According to r²SCAN, SrBC3N3 (R-3c) has a cell volume per atom of 14.2 Å^3/atom.

At the HSE06 level, stishovite (silicon dioxide) (P42/mnm) shows a cell volume per atom of 7.8 Å^3/atom. In experiments on it, the volume is 7.75 Å³/atom (diffraction).

At the PBEsol level, Au2Zn2Sb (I4/mmm) shows a cell volume per atom of 18.3 Å^3/atom.

At the r²SCAN level, FrMgF3 (Pm-3m) shows a cell volume per atom of 15.5 Å^3/atom.

According to PBE, Lu3Al (P-62m) has a cell volume per atom of 26.4 Å^3/atom.

At the r²SCAN level, LiZn4N3 (P3m1) shows a cell volume per atom of 10.9 Å^3/atom.

At the r2SCAN+rVV10 level, Cu2FeGaTe4 (P-4m2) shows a cell volume per atom of 25.2 Å^3/atom.

At the r2SCAN+rVV10 level, Zn2P3Cl (C2/c) shows a cell volume per atom of 19.0 Å^3/atom.

At the PBEsol level, Ga3Si5P2 (Pmm2) shows a cell volume per atom of 20.4 Å^3/atom.

According to r2SCAN+rVV10, Ta2O4ICl (Amm2) has a cell volume per atom of 17.4 Å^3/atom.

According to r2SCAN+rVV10, AgScSe2 (P-3m1) has a cell volume per atom of 21.4 Å^3/atom.

At the r2SCAN+rVV10 level, full-Heusler Sr2AuBi shows a cell volume per atom of 30.9 Å^3/atom.

According to r2SCAN+rVV10, K2Se5 (Cmcm) has a cell volume per atom of 28.0 Å^3/atom.

At the r²SCAN level, Li5VSi2O9 (P1) shows a cell volume per atom of 10.8 Å^3/atom.

At the r²SCAN level, Y2RhH2 (I4/mmm) shows a cell volume per atom of 15.0 Å^3/atom.

According to r²SCAN, TcRh2 (P63/mmc) has a cell volume per atom of 13.9 Å^3/atom.